Simulation summary

PET-OMat-S (machine-learned potential) predicts that Al2Ru (Fm-3m) has a ΔHf of -0.32 eV per atom.

DFT (PBE) gives CsLaAl2Ge2 (Pmm2) (-1.2% biaxial strain in the (001) plane) a D(E) averaged from about 0.2 eV below to about 0.2 eV above EF of 0.620 states/eV per atom and an average in-plane stress (σxx + σyy)/2 (tensile > 0) of -1.012 GPa.

DFT (PBE) predicts that In2CTe (R3m, no. 160) ((0001) biaxial strain, ε = -1%) has a lowest zone-centre optic mode frequency (negative when imaginary) of 55.59 1/cm.

GW (G0W0@PBE) predicts that yttrium niobate (P-4m2, no. 115) has a calculated E_gap of 2.84 eV. In experiments on YNbO4 (C2/c), the band gap is 4.4 eV (transmittance).

DFT (PBEsol) gives TiSn2 (I4/mcm, no. 140) (at the lattice parameters of MnSn2) a calculated E_gap of 0.00 eV.

DFT (PBE) predicts that PtPd3SiGe3 (Pm, no. 6) has an a-axis lattice constant of 5.790 angstrom, a unit cell dimension b of 3.603 angstrom, a lattice parameter c of 6.247 angstrom, a volumetric mass density of 9.687 g/cm³, an average nearest-neighbor distance ⟨dNN⟩ of 2.499 angstrom and an angle β between the conventional lattice vectors a and c of 90.03 degrees.

r2SCAN meta-GGA gives clinopyroxene calcium magnesium metasilicate ((001) biaxial strain, ε∥ = +2%, ε⊥ = 0) an electron effective mass of 0.45 m₀.

r2SCAN+D3(BJ) gives Al2PAs (R3m) (remark: without LO-TO splitting) a highest-frequency Γ mode without LO–TO splitting of 455 1/cm.

SevenNet-0 (machine-learned potential) gives silver orthoborate (R-3c, no. 167) a mean atomic volume of 14.6 Å3/atom. Experiment gives Ag3BO3 (R-3c) a volume of 13.59 Å³/atom (diffraction).

DFT-LDA predicts that PbSiGe2 (P3m1, no. 156) has a total density of states (TDOS) at EF of 0.239 states/eV per atom and a ⟨vF⟩ of 4.490 10⁵ m/s.

PET-MAD-S 1.6 (machine-learned potential) predicts that BaSrMg4Bi4 (P-3m1) has a lowest zone-centre optic mode frequency (negative when imaginary) of 35.50 1/cm.

SevenNet-l3i5 (machine-learned potential) gives SrPbTi2O6 (Fm-3m, no. 225) a compression modulus of 167 GPa.

DFT (PBE) predicts that ordered InGa0.5Al0.5O3 (R3, no. 146) has a mean atomic volume of 11.2 Å3/atom.

DFT (PBE) predicts that Sr3NbRu2O9 (Cmmm, no. 65) ((001) biaxial strain, ε = -1%) has an a-axis lattice constant of 5.592 angstrom, a unit cell dimension b of 16.80 angstrom, a lattice parameter c of 4.027 angstrom, a volumetric mass density of 6.163 g/cm³, an average nearest-neighbor distance ⟨dNN⟩ of 2.127 angstrom and a distance from oxygen to the closest atom in its first coordination shell of 1.956 angstrom.

DFT (PBE) predicts that ordered Hf0.5Zr0.5O2 (P-4m2, no. 115) (under uniaxial strain of -2% in the [100] direction) has a calculated lowest direct band-gap energy E_dir of 4.285 eV.

revTPSS predicts that germanium(IV) bromide (P2_1/c, no. 14) (P = 3 GPa) (remark: doubtful) has an electron effective mass of 2.14 m₀.

DFT-LDA gives Si2GeSn (P-4m2) (-3% uniaxial strain along [001]) a lowest zone-centre optic mode frequency (negative when imaginary) of 69.12 1/cm.

DFT (PBE) predicts that ZrNiCu (P-62m, no. 189) (under uniaxial strain of -0.75% in the [1-100] direction) has a D(E) averaged from about 0.2 eV below to about 0.2 eV above EF of 0.757 states/eV per atom, a total energy per atom referenced to zero strain of 0.242 meV per atom and a σ (uniaxial, tension positive) of -0.693 GPa.

optB88-vdW gives Pd2Se3S (P21) (remark: doubtful: it includes the strain energy of another functional's geometry) a ΔHf of -0.25 eV per atom.

WC gives ordered Ta0.75Nb0.25NO (Cm, no. 8) (remark: doubtful: it includes the strain energy of another functional's geometry) a ΔHf of -1.93 eV per atom.

PBE0 predicts that rubidium fluoride (F-43m, no. 216) has a calculated E_gap of 7.27 eV. In the lab, RbF (rocksalt, Fm-3m) shows a band gap of 10.5 eV (80 K, direct, Γ15(3/2)-Γ1 interband threshold, optical absorption).

rigid-ion Morse (force field) predicts that titanium orthosilicate (Cmmm, no. 65) has a lowest zone-centre optic mode frequency (negative when imaginary) of 38.31 1/cm.

DFT (PBEsol) predicts that Ga6PAs2Sb3 (Pm) (-0.5% uniaxial strain along [010]) has a mean atomic volume of 25.0 Å3/atom.

DFT (PBE) gives NaMgAs (P4/nmm, no. 129) (P = 1 GPa) a calculated lowest direct band-gap energy E_dir of 0.984 eV.

DFT (PBE) gives RuNiAl2 (P4/mmm, no. 123) ((001) biaxial strain, ε = -1.6%) (remark: without LO-TO splitting) a highest-frequency Γ mode without LO–TO splitting of 365 1/cm.

DFT-LDA gives a sheet of NbWS4 (+2% equibiaxial in-plane strain) an electron work function of 6.13 eV.

DFT (PBEsol) predicts that Ti2NbN3 (Immm, no. 71) has a mean atomic volume of 9.7 Å3/atom.

PET-OMAD-S (machine-learned potential) predicts that CsCl-type AlRu has a mean atomic volume of 13.2 Å3/atom. In the lab, it shows a volume of 13.39 Å³/atom (diffraction).

SevenNet-l3i5+D3(BJ) (machine-learned potential) gives ordered In0.5Sc0.5N (P-4m2, no. 115) ((001) biaxial strain, ε = +0.5%) a mean atomic volume of 14.9 Å3/atom.

r2SCAN+D3(BJ) predicts that AlB5N6 (P-62m) (-1.5% uniaxial strain along [1-100]) has an a-axis lattice constant of 4.468 angstrom, a lattice parameter c of 6.440 angstrom, a volumetric mass density of 2.437 g/cm³, an average nearest-neighbor distance ⟨dNN⟩ of 1.471 angstrom, a distance from boron to the closest atom in its first coordination shell of 1.397 angstrom and a longest B bond length in the first coordination shell of 1.509 angstrom.

PET-OMat-S (machine-learned potential) gives ScNbPb4 (I422) a lowest zone-centre optic mode frequency (negative when imaginary) of 50.93 1/cm.

HSE06@PBE gives ordered W0.5Mo0.5Te2 (P-6m2, no. 187) a calculated E_gap of 1.12 eV.